Calculations on a two-dimensional crystal of Ni2PClBr2 (+3% uniaxial strain in its plane, at right angles to a shortest lattice vector) with GGA-PBEsol yield an in-plane transverse strain of -0.053 %. Calculations on Sc2CN (space group R-3m) with r²SCAN yield a density of electronic states g(E) within roughly 0.2 eV on either side of the Fermi level of 0.459 states/eV per atom and a Fermi-surface average of vF of 4.287 10⁵ m/s. Calculations on rutile germanium(IV) oxide (space group P42/mnm) with CHGNet 0.3.0 (machine-learned potential) yield a volume of 9.7 Å³/atom. In the lab, it shows a volume of 9.26 Å³/atom (diffraction). Calculations on WZ indium monophosphide with HSE yield a computed minimum vertical band gap of 1.452 eV. Measurements on InP (P63mc) find a band gap of 1.42 eV (nanostructure, 300 K, photoluminescence). Calculations on MnNbB (space group Fmmm) with r²SCAN yield a net spin moment of 0.73 μ_B/atom. With HSE06@PBE, we obtain for Sn2Ge2SSe2Te (space group Pm) (at 3 GPa) (remark: doubtful: the step to a band edge, which was taken from another method's bands, may not hold here) a computed minimum vertical band gap of 0.608 eV. With LDA, we obtain for AlIn2Sc3N6 (space group C2/m) (+3% biaxial strain in the (001) plane, other dimensions held) (remark: doubtful) a CBM effective mass of 0.59 m0. With r²SCAN, we obtain for Ni3Pd (space group Fm-3m) a density of electronic states g(E) within roughly 0.2 eV on either side of the Fermi level of 1.033 states/eV per atom, a Fermi-surface average of vF of 3.590 10⁵ m/s, a spin polarization near EF of -72.23 % and a maximum local spin moment of 0.770 μ_B. Calculations on cubic aluminum monophosphide (at 1.5 GPa) with RPBE+D3 yield a volume of 20.2 Å³/atom. With r2SCAN+rVV10, we obtain for MgLi2Sb2O7 (space group I4/mmm) a computed bandgap energy of 1.39 eV. With GGA-PBEsol, we obtain for cesium hexabromoselenate(IV) (space group Fm-3m) (-1.2% uniaxial strain along [111]) a unit cell dimension a of 10.65 angstrom, a calculated density of 4.528 g/cm3, a mean NN distance of 2.837 angstrom, a minimum first-shell coordination distance d_min of Br of 2.577 angstrom, a maximum distance from Br to its first-shell neighbors of 2.577 angstrom and an average lateral strain of 0.274 %. Calculations on ZnGeN2 (space group R3m) with PBE+D3(BJ) (remark: doubtful: it includes the strain energy of another functional's geometry) yield an enthalpy of formation of -0.08 eV atom⁻¹. With SevenNet-l3i5 (machine-learned potential), we obtain for PtCdSi (space group F-43m) a volume of 19.5 Å³/atom. Calculations on Cd6TeS3Se2 (space group Cm) (+1% biaxial strain in the (001) plane) with GGA-PBE yield a CBM effective mass of 0.08 m0. With WC, we obtain for Hf2CaBaO6 (space group P4/mmm) (remark: doubtful: it includes the strain energy of another functional's geometry) an enthalpy of formation of -3.39 eV atom⁻¹. Calculations on Zr2LaKO6 (space group Pmm2) (at 4 GPa) with GGA-PBE yield a volume of 14.1 Å³/atom. Calculations on ZnMgO2 (space group Pm) (+1% biaxial strain in the (010) plane) with GGA-PBE yield a volume of 12.4 Å³/atom. With optB88-vdW, we obtain for Bi2In2Ni3 (space group C2/m) (+4.5% biaxial strain in the (100) plane, other dimensions held) a density of electronic states g(E) within roughly 0.2 eV on either side of the Fermi level of 0.624 states/eV per atom. Calculations on silicon(IV) oxide (space group P6222) (-0.75% uniaxial strain along [1-100]) with PET-OMat-S (machine-learned potential) yield a volume of 14.0 Å³/atom. In experiments on unstrained SiO2 (P6222), the volume is 13.23 Å³/atom (diffraction). Calculations on tetragonal perovskite strontium zirconium trioxide (+0.8% uniaxial strain along [001]) with HSE06@PBE yield a computed bandgap energy of 5.50 eV. Calculations on BiKTe2 (space group R-3m) (+1.6% biaxial strain in the (0001) plane, other dimensions held) with GGA-PBE yield a CBM effective mass of 0.15 m0. Calculations on anatase hafnium(IV) oxide with HSE06@PBE yield a computed bandgap energy of 6.29 eV. In experiments on HfO2 (phase not stated), the band gap is 5.65 eV (300 K). Calculations on Ni6FeMn (space group P4/mmm) (+0.8% biaxial strain in the (001) plane) with MEAM (force field) yield a ΔE vs. the undeformed cell of 1.095 meV per atom and an average of the two in-plane principal stresses (tension taken as positive) of 1.920 GPa. Calculations on gallium mononitride with LDA yield an average ε∞ of 5.794 and a n∞ (orientational average) of 2.407. In the lab, GaN (P63mc) shows an electronic permittivity of 5.4 (wurtzite) and a refractive index of 2.5 (wurtzite). Calculations on Al3P2Sb (space group Imm2) with r2SCAN0 yield a computed minimum vertical band gap of 2.341 eV. Calculations on Mo2VC3 (space group P-6m2) with SevenNet-l3i5 (machine-learned potential) yield an enthalpy of formation of -0.23 eV atom⁻¹. With GGA-PBE, we obtain for MnIn2O4 (space group Fd-3m) (-0.75% biaxial strain in the (001) plane) a maximum local spin moment of 3.981 μ_B, a ΔE vs. the undeformed cell of 0.803 meV per atom and an average of the two in-plane principal stresses (tension taken as positive) of -1.298 GPa. With PBEsol+U, we obtain for Sn2Zn2P3As (space group C2) (+2% biaxial strain in the (010) plane, other dimensions held) a CBM effective mass of 0.05 m0. Calculations on Ba2GaVO6 (space group Fm-3m) with PBE+U yield a volume of 12.7 Å³/atom. With rev-vdW-DF2, we obtain for PdBrCl (space group Cc) (+2% uniaxial strain along [100]) a volume of 25.4 Å³/atom. With HSE06@PBE, we obtain for MoWS2Se2 (space group Pm) (+1.5% biaxial strain in the (001) plane) a computed bandgap energy of 1.18 eV. As measured, MoWS2Se2 (alloy, P63/mmc) has an optical gap of 1.74 eV (nanostructure, UV-Vis absorbance). Calculations on SnZnS2 (space group R-3m) (+2% uniaxial strain along [0001]) with rev-vdW-DF2 yield a volume of 25.3 Å³/atom.